Calculated properties

Formula	Symmetry	Case	Theory	Volume per atom [Å^3/atom]	observed
tetragonal ordered Mg0.5Cd0.25Zn0.25O	No. 123	-	PBE	11.2	-
tetragonal Zr2CN	No. 123	-	r2SCAN	12.6	-
rhombohedral nickel cobalt oxide (NiCoO2)	No. 166	-	MACE-MPA-0 (machine-learned potential)	10.5	-
monoclinic Bi6S2Se3Te4	No. 8	-	PBE+D3	31.1	-
orthorhombic potassium lanthanum zirconium oxide (KLaZr2O6)	No. 38	-	SevenNet-l3i5+D3(BJ) (machine-learned potential)	14.5	-
PbSnTe2	R-3m	-	PBEsol	32.1	-
orthorhombic Mg3PAs	No. 25	-	LDA	22.6	-
trigonal yttrium scandium gallium nitride (YScGaN3)	No. 156	-	SevenNet-l3i5 (machine-learned potential)	12.1	-
ferroelectric orthorhombic HfO2	-	-	SevenNet-l3i5 (machine-learned potential)	11.3	HfO2 (P21/c): volume = 11.53 Å³/atom (diffraction)
orthorhombic bismuth sulfide (Bi2S3)	No. 62	-2% uniaxial strain along [010]	PBE+D3(BJ)	24.1	unstrained Bi2S3 (Pnma): volume = 24.91 Å³/atom (diffraction)
WP	I41md	-	PBE	14.6	WP (Pnma): volume = 14.39 Å³/atom (diffraction)
cubic ordered Ba0.5Sr0.5Hf0.5Zr0.5O3	No. 216	-	MACE-MPA-0 (machine-learned potential)	14.8	-